When V2Si4O13 [C2] is calculated with r²SCAN+U, the formation energy is -2.78 eV/atom.
When B10 Hf5 Pb1 Ta2 Tl1 [#156] is calculated with r²SCAN, the formation energy is -0.79 eV/atom.
We ran r²SCAN+rVV10 on O3 Pt1 Sr2 [#44] and found that its formation energy is -2.32 eV/atom.
When Hf4 N10 Zr5 [#194] is calculated with r²SCAN, the formation energy is -1.83 eV/atom.
When Hf2 N5 Rb1 Zr2 [#166] is calculated with r²SCAN, the formation energy is -1.70 eV/atom.
We ran r²SCAN+rVV10 on F7 Nb22 S36 [#8] and found that its formation energy is -1.52 eV/atom.
Experimentally, Ge1 Te1 (R3m) has a formation enthalpy of -49.6 kJ/mol (at 298 K). When Ge1 Te1 [#186] is calculated with r²SCAN+rVV10, the formation energy is 0.09 eV/atom.
When MgMoO4 (C2/m) is measured, the formation enthalpy is -1400 kJ/mol (298 K, Kubaschewski's thermochemical tables). We ran r²SCAN on MgMoO4 [P-1] and found that its formation energy is -2.49 eV/atom.